compound & symmetry & case & theory & remark & result & measured \\
\hline
ZnSnAsSb & Cc, #9 & - & r2SCAN meta-GGA & - & lowest zone-center optical phonon frequency (negative if imaginary) 56.14 1/cm & - \\
La₂InGa₃Al₄ & Amm2, #38 & +0.8% [001] uniaxial strain & r2SCAN meta-GGA & - & unit-cell edge length a 6.165 Å; lattice parameter b 6.146 Å; lattice parameter c 11.27 Å; calculated density 5.522 g/cm³; mean nearest-neighbour (NN) spacing 2.745 Å; minimum first-shell distance around In 2.687 Å & - \\
GeSi7 & Cm & - & DFT (PBEsol) & - & average volume per atom 20.3 Å^3/atom & - \\
VMoIrAu & Pmmm, #47 & - & r2SCAN meta-GGA & - & mean density of states in a window of roughly ±0.2 eV centred on E_F 0.649 states/eV per atom; mean carrier speed at the Fermi energy 4.104 10⁵ m/s; direction-averaged Drude plasma frequency 5.265 eV; ⟨ρλ⟩ (orientational average) 10.09 10⁻¹⁶ Ω m² & - \\
CaCuZn₂Sn & Fmm2, #42 & - & PET-OMAD-S (machine-learned potential) & - & maximum zone-centre vibrational frequency of the computational cell 215.9 1/cm & - \\
TiNbSiC & P6̄m2, #187 & - & HSE06 hybrid DFT & - & mean density of states in a window of roughly ±0.2 eV centred on E_F 0.441 states/eV per atom & - \\
CSi₃ & Pmmn, #59 & - & r2SCAN meta-GGA & - & average volume per atom 14.8 Å^3/atom & - \\
LaWN₃ & Pmc2₁, #26 & using the YWN₃ cell parameters & HSE06 hybrid DFT & - & calculated lowest direct band-gap energy E_dir 2.716 eV & unstrained LaWN3 (R3c): smallest direct gap = 2.2 eV (powder) \\
TaNbMoAl & P4mm & - & LAK & - & mean density of states in a window of roughly ±0.2 eV centred on E_F 0.537 states/eV per atom; mean carrier speed at the Fermi energy 3.362 10⁵ m/s & - \\
CsBeBr3 & Cmc21 & - & HSE06 hybrid DFT & - & average volume per atom 36.4 Å^3/atom & - \\
WCoPt & Imm2, #44 & - & r2SCAN meta-GGA & without LO-TO splitting & highest optical phonon frequency at Γ 233 1/cm & - \\
Ru₂NiAl₃ & P4/mmm, #123 & - & optB88-vdW & - & average volume per atom 13.1 Å^3/atom & - \\